## ReW2Si2 in P4/mbm
r²SCAN results
volume: 14.0 Å³/atom

## GaSbO3 in R3m
r²SCAN, static, by perturbation theory results
powder's static d: 8.03 pm/V
largest static d for like polarisations: 10.89 pm/V

## GaTlO3 in P63/mmc
r²SCAN results
bulk modulus: 177 GPa

## GaY3Br3 in Pm-3m
r²SCAN+rVV10 results
volume: 27.4 Å³/atom

## Pt2Y2O7 in Fd-3m
r²SCAN results
density: 8.55 g/cm³
energy above competing phases: -120 meV/atom
cohesive energy: 5.84 eV/atom

## Pt3RbB in P6/mmm
r²SCAN results
energy of formation: -0.22 eV/atom

## PbIrRbH6 in F-43m
GGA-PBEsol results
net moment: 0.00 μB/atom

## ytterbium rhodium silicide in I4/mmm
GGA-PBEsol results
phonon-limited resistivity at 300 K: 8.8 μΩ cm

## matlockite-type strontium fluorochloride
r²SCAN results
rise of pressure for each kelvin at fixed volume and 300 K by r2SCAN: 3.35 MPa/K

## AlNbPt2 in P63/mmc
r²SCAN results
net moment: 0.00 μB/atom

## AcTeSe in P4/nmm
r²SCAN results
width of the clear window above the lowest plasmon: 0.56 eV
width of the hyperbolic range of photon energy: 1.85 eV
chroma C*: 42
lightness L*: 61
redness a*: 33
yellowness b*: 26

## AlCuMg in F-43m
GGA-PBEsol results
energy of formation: -0.01 eV/atom

## MoSc2C2N in P-3m1
linear response in PBEsol results
electron-phonon coupling λ: 1.17

## Zn2CaLi2As2 in R-3m
r²SCAN results
computed band gap: 0.11 eV

## HgIn2S4 in I-4
r²SCAN results
volume: 26.2 Å³/atom
experimental value: HgIn2S4 (Fd-3m): volume = 22.57 Å³/atom (diffraction)

## GaZnCuTe3 in C2221
HSE results
volume: 28.1 Å³/atom